DFT results

formula; symmetry; system; functional; remark; result; experiment
AuCuSn2; P-3m1; +3% biaxial strain in the (0001) plane, other dimensions held; MACE-MPA-0 (machine-learned potential); -; "strain energy per atom 16.99 meV atom⁻¹; average in-plane stress (tensile positive) 3.869 GPa"; -
Heusler MgNi2In; Fm-3m; biaxial ε∥ = -1.5%, (001) plane; DFT-PBE; -; "theoretical density 7.232 g/cc; average nearest-neighbor distance 2.675 Å; min. In–1NN distance 2.675 Å; maximum first-shell bond length around indium 2.675 Å; lattice strain Δd/d0 of the (001) planes 2.466 %"; -
ZnO; -; sheet; DFT-r2SCAN; -; ionization potential 4.24 eV; -
spinel MnRh2O4; -; -; DFT-r2SCAN; -; "lattice parameter along the a axis 8.619 Å; theoretical density 6.737 g/cc; average nearest-neighbor distance 2.047 Å"; a = 8.613 Å (spinel)
ScLuAl2O6; Pmma; -; SevenNet-0 (machine-learned potential); -; ΔEf -3.29 eV atom⁻¹; -
ZrSnS4; -; two-dimensional crystal, uniaxially strained in-plane by +1%, normal to a shortest lattice vector; MACE-MPA-0 (machine-learned potential); without LO-TO splitting; highest Γ-point phonon frequency 297 cm^-1; -
Pb2MgSe2Te; P-3m1; -; DFT-r2SCAN; -; harmonic mean of the directional hole effective masses 0.230 m_0; -
BaMgS2; R-3m; -; MACE-MPA-0 (machine-learned potential); without LO-TO splitting; highest Γ-point phonon frequency 258 cm^-1; -
InGaPAs; Pm; -; DFT (LDA); -; average volume per atom 23.3 Å³ per atom; -
MgZn2In2O6; R3m; biaxial ε∥ = +1.6%, (0001) plane; DFT-PBEsol; -; lattice strain Δd/d0 of the (0001) planes -1.369 %; -
Li2PtGa; F-43m; -; DFT (LDA); -; average volume per atom 13.1 Å³ per atom; volume = 13.97 Å³/atom (diffraction)
VSe2; -; two-dimensional crystal; DFT-HSE06; doubtful: this k-mesh is coarse for a metal; vacuum work function 4.87 eV; -
TiWO5; Pmn2_1; biaxial ε∥ = +0.5%, (001) plane; DFT-PBEsol; -; average volume per atom 13.2 Å³ per atom; -
HfSi; P6_3/mmc; at p = 6 GPa; DFT (LDA); doubtful: the k-mesh, or the interpolation on it, may be too coarse; "N(E) within ~0.2 eV of EF 0.362 states/eV per atom; mean magnitude of the group velocity on the Fermi surface 4.310 10⁵ m/s"; -
Na3Cl2Br; Immm; -; DFT-PBE; -; "theoretical density 2.488 g/cc; average nearest-neighbor distance 2.851 Å; lattice parameter along the a axis 4.097 Å; b lattice parameter 5.817 Å; cell parameter along the c axis 12.31 Å; ⟨d⟩ from the Na site to its 6 NNs 2.903 Å"; -
GaAlPBi; Pmm2; -; PET-OMat-S (machine-learned potential); without LO-TO splitting; highest Γ-point phonon frequency 369 cm^-1; -